Calculated properties

formula; symmetry; system; method; remark; result; measured
Cu2GeSeS2; Cc; (13-1) surface; r2SCAN; may be polar; surface formation energy 0.45 J/m^2; -
Eu2 Y1; I4/mmm, #139; -; r²SCAN+rVV10; -; atomic volume 37.5 A^3/atom; -
P2 Rb2 Sn1; Ibam, #72; -; the study of doping limits (r²SCAN, against HSE06's band edges); -; "CBM energy minus n-type Fermi-level pinning energy -0.04 eV; p-type Fermi-level pinning energy above the valence-band maximum 0.18 eV"; -
Ag4 Ge2 Hg1 S7; Cc, #9; gap: HSE06, wavelength: 589, thickness: 500; r2SCAN; -; theoretical Kane energy parameter of the lowest vertical band-to-band transition 1.72 eV; -
Cu2 Hf1 Si2; I4/mmm, #139; -; r2SCAN; -; magnetization M 0.00 Bohr magnetons per atom; -
CaCo2B6; Immm; -; the RPA on formation and cohesion (on r²SCAN's orbitals); from ferromagnetic hcp Co; RPA formation energy -0.31 eV per atom; -
Ni4SnGe3; P21/m; (012) surface, no spin; r2SCAN; -; surface formation energy 1.22 J/m^2; -
N2 Se1 Zr2; P63/mmc, #194; -; HSE06; -; theoretical band-gap energy 1.14 eV; -
C1 N3 Ti4; R-3m, #166; dilute limit of Cu doping; r2SCAN; -; "copper heat of solution 2.53 eV; solution enthalpy ΔH_sol of Cu at the solid solubility limit 2.53 eV; lattice volume change per dissolved copper atom 0.7 Å³; enthalpy of solution at saturation relative to that from the pure element 0.00 eV"; -
Ag1 Cu1 Se2; P21/c, #14; -; r²SCANh; -; "theoretical minimum direct band gap 1.22 eV; theoretical band gap including spin-orbit coupling 0.91 eV; density 6.70 g/cc; signed distance to the hull of all other phases (positive above) 47 meV atom⁻¹"; -
Ti1 V8; I4/mmm, #139; -; r2SCAN; -; "largest local moment 0.66 Bohr magnetons; μ_0M 0.00 T; magnitude of the spin polarization at the Fermi level 0.00 %; E(lowest non-FM order) − E(FM) -8 meV per magnetic atom"; -
As1 Ba1 F1 Zn1(102) surface; P4/nmm, #129; -; RPBE; -; E_ads(H) from RPBE 0.95 eV; -
Bi1 Mg2 O6 P1; Cmcm, #63; -; r2SCAN; -; E_f -2.50 eV per atom; -
Er1 In1 Pd1(11-21) surface; P-62m, #189; -; r2SCAN; -; "r²SCAN ΔE_ads(H) -0.649 eV; r2SCAN-calculated adsorption energy E_ads for CO -1.34 eV; atomic hydrogen adsorption energy minus CO adsorption energy from the r²SCAN meta-GGA 0.69 eV"; -
Nb1 O32 Sr16 V7; P4/mmm, #123; -; r²SCAN+U; the magnetic order is undecided; magnetization M 0.04 Bohr magnetons per atom; -
Nb2B3; Cmcm; dilute Al solute; r2SCAN; -; "heat of solution of aluminum on the boron sublattice 2.31 eV; B-site substitutional solution enthalpy of Al at solute saturation 2.55 eV; relaxation volume of Al on the B site 9.9 Å³"; -
Pt5 Sc3(221) surface; Cmmm, #65; -; the study of adsorption in HSE06 (starting from r²SCAN's structures); -; E_ads of CO (HSE06) -1.771 eV; -
C1 S1 Sc2; P63/mmc, #194; -; r²SCAN+rVV10; -; magnetization M 0.00 Bohr magnetons per atom; -
CaFe3Ti4O12; Im-3; -; r²SCAN+U; -; "modulus of rigidity (G) 113 GPa; elastic modulus 288 GPa"; -
AgCd2InS4; Cm; -; HSE06+D3; -; theoretical band-gap energy 1.33 eV; -
Sc4 Sn3; I-43d, #220; -; PBEsol; -; "density 5.50 g/cc; signed distance to the hull of all other phases (positive above) 35 meV atom⁻¹; density of states at the Fermi level 0.23 per eV per atom"; -
Ge1 O40 Sr24 Ti7; I-4m2, #119; -; r²SCANh; -; magnetization M 0.00 Bohr magnetons per atom; -
Gd3 Mo6 O24 Y1; P1, #1; -; r2SCAN; -; E_f -2.71 eV per atom; -
Ruddlesden-Popper Sr2HfO4; I4/mmm, #139; -; r²SCAN+rVV10; -; "elongation of the equilibrium morphology 1; Wulff shape flatness 1.01; Wulff area ratio A_{hkl}/A_total for the dominant form 31 %; weighted surface energy of the Wulff shape 1.198 J/m^2; ΔE_f (5 nm particle) -3.342 eV per atom; equilibrium crystal shape (ECS) sphericity Ψ 0.90"; -
Cs2 O1 Rb4(105) surface; I4/mmm, #139; -; r2SCAN; -; work function φ 1.93 eV; -
Sc2O2S (scandium oxysulfide); P63/mmc, #194; -; r2SCAN; -; "density 3.78 g/cc; signed distance to the hull of all other phases (positive above) -34 meV atom⁻¹; E_coh 6.68 eV per atom"; -
DyTaO4; P2/c; (010) surface; r2SCAN; -; surface formation energy 0.85 J/m^2; -
Al3 Co1 Gd3 Si2(21-30) surface; P-62m, #189; -; r2SCAN; -; surface formation energy 1.42 J/m^2; -
Au2 Sn3; P63/mmc, #194; -; r2SCAN; -; atomic volume 24.3 A^3/atom; -
Co1 Sb2 Zr6; P-62m, #189; -; r2SCAN; -; "modulus of rigidity (G) 71 GPa; elastic modulus 178 GPa"; -
MgScAlO4; P21/m; -; r²SCAN+rVV10; -; bulk elastic modulus 168 GPa; MgScAlO4 (rhombohedral YbFe2O4-type layered, R-3m): bulk modulus 143 GPa (300 K, high-pressure synchrotron powder XRD)
Ca1 O5 Te2(100) surface; P21/c, #14; -; r2SCAN; -; "semi-local DFT electron affinity (EA) 3.15 eV; E_vac − E_VBM (semilocal DFT) 7.04 eV"; -